First-principles data

When cubic ordered Mg0.5Zn0.5Ir (#225) is calculated with r²SCAN, the energy of formation is -0.2 eV/atom. We ran r²SCAN on Ta2WOsGe2 (C2) and found that its volume is 16 Å³/atom. Experimentally, FeSi (phase not stated) has a saturation moment per atom of 0.1 μB (5 K, disordered alloy, per Fe atom, magnetisation measurements). We ran r2SCAN+rVV10 on ε-FeSi and found that its largest atomic moment is 1.19 μB, its magnetisation is 0.56 T, its size of the spin polarisation at Fermi level is 83 % and its lead of parallel spins over the best other order is 1 meV per magnetic atom. When rhombohedral LiSbO3 (#161) is calculated with r²SCAN, the density is 5.74 g/cm³, the energy above competing phases is 20 meV/atom and the cohesive energy is 4.36 eV/atom. We ran r²SCAN on Na2NpF6 (Immm) (remark: the magnetic order is undecided) and found that its net moment is 0.3 μB/atom. When tetragonal ZrCu2Rb2S4 (#132) (element: Cu) is calculated with PBEsol, harmonic, the root-mean-square displacement of Cu along one axis at 298 K by PBEsol is 0.127 Å. When triclinic OsC3O3I3 (#2) is calculated with r2SCAN+D3, the volume is 25 Å³/atom. We ran GGA-PBE on Lu2FeP2 (Pn-3m) and found that its density is 8.02 g/cm³, its energy above competing phases is 498 meV/atom, its cohesive energy is 4.81 eV/atom and its states at Fermi level is 0.38 per eV per atom. We ran r²SCAN on trigonal CrNaKO4 (#147) and found that its volume is 17 Å³/atom. We ran HSEsol on Li2InGaS4 (I-4) and found that its net moment is 0.0 μB/atom. We ran HSE on rhombohedral ReHgCl6 (#146) and found that its calculated least direct gap is 2.53 eV. In experiments on LiF (Fm-3m), the bulk modulus is 67.1 GPa (rocksalt, 293 K). We ran r2SCAN+rVV10 on LiF and found that its bulk modulus is 80 GPa. When Li6NbPS8 (Pm) is calculated with HSE, the calculated least direct gap is 3.48 eV. When chalcopyrite Ga2AsP (I-42d) is calculated with r²SCAN, the density is 4.75 g/cm³, the energy above competing phases is 3 meV/atom and the cohesive energy is 3.47 eV/atom. We ran r2SCAN+rVV10 on orthorhombic MgBa2Sb2 (#72) and found that its density is 4.81 g/cm³, its energy above competing phases is -36 meV/atom and its cohesive energy is 3.54 eV/atom. When monoclinic CrMn2NaO6 (#12) is calculated with r2SCAN+rVV10, the bulk modulus is 79 GPa. We ran r²SCAN on hexagonal BaRb3I5 (#194) and found that its energy of formation is -1.7 eV/atom. As measured, Na2SiO3 (Cmc21) has a volume of 12.58 Å³/atom (diffraction). We ran r²SCAN on orthorhombic Na2SiO3 (#36) (no spin) and found that its volume is 13 Å³/atom. We ran PET-MAD, in a cluster expansion on structures that the potential relaxed and DFT didn't on hexagonal Sn3CuZr5 (#193) (pair: Cu Sn) (remark: or higher) and found that its disordering temperature by a learned potential's cluster expansion is 4000 K and its temperature of full disorder by a learned potential's cluster expansion is 4000 K. When monoclinic FeLi3N2 (#8) is calculated with r²SCAN, the energy of formation is -0.5 eV/atom. We ran r2SCAN+U fit to orders, mean field on cubic Co2RbF6 (#216) (transition: Curie) and found that its mean-field Curie temperature by the fit to orders is 395 K. When KYbO2 (P63/mmc) is calculated with PBEsol with Hubbard-I f levels, the calculated gap in the Hubbard-I limit, where it is zero or a 4f level sets it is 4.2 eV. When Ni2FeOsO6 (R3) is calculated with r2SCAN+U, the energy of formation is -1.3 eV/atom. When hexagonal Ni3Mn2La (#191) is calculated with r²SCAN, the largest atomic moment is 3.68 μB, the magnetisation is 1.06 T, the size of the spin polarisation at Fermi level is 38 % and the lead of parallel spins over the best other order is 16 meV per magnetic atom.